Calculated properties

- Zr2CN (P4/mmm), +1.2% (001) biaxial strain: SevenNet-l3i5 (machine-learned potential) strain energy per atom 5.404 meV per atom, average of the two in-plane principal stresses (tension taken as positive) 5.474 GPa
- AlBNAs (R3m), -2.25% (0001) biaxial strain: GGA-PBE (remark: without LO-TO splitting) maximum zone-center phonon frequency (no LO-TO splitting) 848 cm⁻¹
- ordered Cd0.25Zn0.75Te (P3m1), -2.4% (0001) biaxial strain: r²SCAN hole effective mass (harmonic mean over directions) 0.316 m_0
- AlLaO3 (Imma): GGA-PBEsol volume 10.8 Å^3/atom; vs lab value: AlLaO3 (Pm-3m): volume 11.11 Å³/atom (diffraction)
- NbVO4 (Pmmm), +1.5% (001) biaxial strain: SevenNet-l3i5 (machine-learned potential) volume 11.9 Å^3/atom
- ZnCdCaS3 (P3m1): GGA-PBE εs 9.5
- Ge3Si5C5Sn3 (R3m): PET-OMat-S (machine-learned potential) modulus of rigidity (Hill average) 62.69 GPa, Young's modulus (Voigt–Reuss–Hill average) 156.1 GPa, c11 177.7 GPa, c12 56.60 GPa, c13 54.97 GPa, c33 237.6 GPa
- HgBa2Ca2Pd3O8 (P4/mmm): PET-OMat-S (machine-learned potential) (remark: without LO-TO splitting) maximum zone-center phonon frequency (no LO-TO splitting) 614 cm⁻¹
- alpha-WO3 (P4/ncc): r²SCAN total energy with respect to the P21/c structure 3.65 meV per atom
- orthorhombic ScGdO3: GGA-PBEsol maximum local spin moment 6.782 μB
- MnCo2Fe3 (P-3m1), -1% (10-10) biaxial strain: MEAM (force field) volume 11.6 Å^3/atom
- RhCu (R-3m): GGA-PBEsol volume 12.7 Å^3/atom
- Re4S3Se2Te3 (P3m1): PBE+D3(BJ) ρ 9.701 g/cm3, ⟨dNN⟩ 2.517 angstrom, lattice parameter along the a axis 3.275 angstrom, lattice parameter c 25.46 angstrom, mean Re-site bond distance (CN = 6) 2.548 angstrom
- Cu4NbTi (F-43m): DFT-LDA ΔHf 0.05 eV/atom
- Pd5Ge2Si3 (C2/m), at 6 GPa: GGA-PBEsol (remark: doubtful: the average over energy may be far from the value at the Fermi level itself, and can even change the other way) density of states within about 0.2 eV of the Fermi energy 0.322 states/eV per atom
- CaRb2H2Cl2 (P4/mmm), lattice parameters set to K2CaH2Cl2 values: PBE+D3(BJ) ⟨dNN⟩ 2.634 angstrom, mean Rb-site bond distance (CN = 8) 3.167 angstrom
- RuO4 (C2/c), +1.6% uniaxial strain along [001]: r2SCAN+D3(BJ) longest O bond length in the first coordination shell 1.689 angstrom, average transverse strain -0.369 %
- SnMg2GeO6 (R3): MACE-MPA-0 (machine-learned potential) modulus of rigidity (Hill average) 80.55 GPa, Young's modulus (Voigt–Reuss–Hill average) 205.0 GPa, c11 297.1 GPa, c12 119.9 GPa, c13 75.04 GPa, c33 235.1 GPa
- orthorhombic MgGeN2 (Pna2_1), biaxially strained by +1.5% in the (001) plane, cell otherwise fixed: PET-OMat-S (machine-learned potential) strain energy per atom 5.907 meV per atom, average of the two in-plane principal stresses (tension taken as positive) 5.036 GPa
- MgZnO2 (R-3m): DFT-LDA theoretical minimum direct band gap 2.983 eV; vs lab value: MgZnO2 (alloy, P63mc): band gap 4.5 eV (film)
- MoNbS3Se (P3m1), +2.4% (10-10) biaxial strain: rev-vdW-DF2 volume 19.9 Å^3/atom
- InSbSe2Te (R3m): SevenNet-0+D3(BJ) (machine-learned potential) (remark: without LO-TO splitting) maximum zone-center phonon frequency (no LO-TO splitting) 182 cm⁻¹
- GeSiO4 (P321), at 3 GPa: vdW-DF-cx hole effective mass (harmonic mean over directions) 2.027 m_0
- Al2MgS2Se2 (R-3m), biaxially strained by -2.4% in the (0001) plane, cell otherwise fixed: MACE-MPA-0+D3(BJ) (machine-learned potential) (remark: without LO-TO splitting) maximum zone-center phonon frequency (no LO-TO splitting) 585 cm⁻¹